LaLuAl2O6 (P4/mmm), at 10 GPa | r2SCAN meta-GGA | ΔV/V0 -4.080 %
orthorhombic Al₂GaSb₃ (Imm2), uniaxial [010] strain of +2.25%, laterally clamped | DFT (PBEsol) | nearest-neighbor distance averaged over all atoms 2.675 Å | d_min(Al–first shell) 2.679 Å | longest Al–X distance (X = first-shell neighbor) 2.700 Å
B2 NiAl (Pm-3m), +0.75% biaxial strain in the (111) plane | EAM (force field) | atomic volume 11.5 Å3/atom [measured: unstrained NiAl (Pm-3m): volume 11.96 Å³/atom (diffraction)]
PbTiO2S (P4/mmm) | DFT (PBEsol) | theoretical lowest direct bandgap 0.255 eV
orthorhombic Ti₃WO₈ (Cmmm) | r2SCAN meta-GGA | maximum atom-resolved spin moment 0.710 μ_B
cubic ScPb2TaO6 (Fm-3m) | rSCAN | orientationally averaged effective hole mass (harmonic average) 0.500 m0
hexagonal chromium monosilicide (P6₃/mmc) | SCAN | net magnetic moment μ 1.02 Bohr magnetons per atom
tetragonal lanthanum oxide chloride (P4/nmm) | PBE0 | theoretical band gap 6.39 eV
tetragonal Ni₂Fe (I4/mmm) | EAM (force field) | stiffness matrix element C44 241.4 GPa | VRH Poisson's ratio 0.284 | longitudinal acoustic velocity (polycrystalline average) 7.125 km/s | transverse sound velocity vt of the polycrystalline aggregate 3.913 km/s | ΘD (elastic) 593.4 K
spinel cadmium aluminum oxide, [001] axis strained uniaxially by -1.6% | DFT (PBEsol) | electron effective mass m* 0.30 m0
tetragonal AlIn₂ScN₄ (P4̄2m) | MACE-MPA-0+D3(BJ) (machine-learned potential) | bulk modulus K 134 GPa
monoclinic GaInO₃ (C2/m), pressure: 8 GPa | AM05 | theoretical band gap 1.71 eV [measured: GaInO3 (β-Ga2O3 type, C2/m) at ambient pressure: band gap 3.3 eV (approximate)]
cubic NiTi₃Si₈ (Pm3̄m) | DFT (PBEsol) | atomic volume 16.1 Å3/atom
trigonal LuScO₃ (P3m1) | DFT (PBE) | atomic volume 12.2 Å3/atom
BaMn2F7 (C2/c) | PBE+U | net magnetic moment μ 0.90 Bohr magnetons per atom
HfZrGeO6 (P3m1) | r2SCAN meta-GGA | orientationally averaged effective hole mass (harmonic average) 1.038 m0
cubic barium metastannate (Pm3̄m) | r2SCAN meta-GGA | Hill-averaged shear modulus GH 102.3 GPa | VRH Young's modulus 252.4 GPa | stiffness matrix element C11 291.7 GPa | stiffness matrix element C12 90.47 GPa | stiffness matrix element C44 103.5 GPa [measured: shear modulus 99.9 GPa (ceramic, 298 K, 95% dense), Young's modulus 244 GPa (cubic, ceramic, 298 K, about 95% dense)]
3C-SiC (F-43m) | DFT (PBEsol) | relative energy vs. the R3m polymorph 1.02 meV/atom
monoclinic MoW₃Si₈ (C2/m), (010)-plane biaxial strain: -1.5% | DFT (PBE) | theoretical band gap 0.00 eV
monoclinic Ti₃HfO₈ (C2/m), +4.5% (100) biaxial strain, out-of-plane dimension fixed | MACE-MPA-0+D3(BJ) (machine-learned potential) | strain-induced change in total energy 66.71 meV/atom | mean in-plane stress σ∥ (positive = tensile) 19.71 GPa
rock-salt InN (Fm-3m), -0.75% biaxial strain in the (001) plane | DFT-LDA | strain-induced change in total energy 1.541 meV/atom | mean in-plane stress σ∥ (positive = tensile) -2.506 GPa
trigonal strontium cerium oxide (P3m1), (0001)-plane biaxial strain: -1.5% | PBE+U | strain-induced change in total energy 5.320 meV/atom | mean in-plane stress σ∥ (positive = tensile) -3.700 GPa
tetragonal manganous fluoride (P4₂/mnm), same cell size and shape as NiF₂ | HSE06 hybrid DFT | theoretical band gap 4.75 eV [measured: unstrained MnF2 (rutile, P42/mnm): band gap 9.0 eV]
trigonal SnNb₂O₆ (P3̄m1), pressure: 6 GPa | PBE0@PBE | theoretical lowest direct bandgap 2.837 eV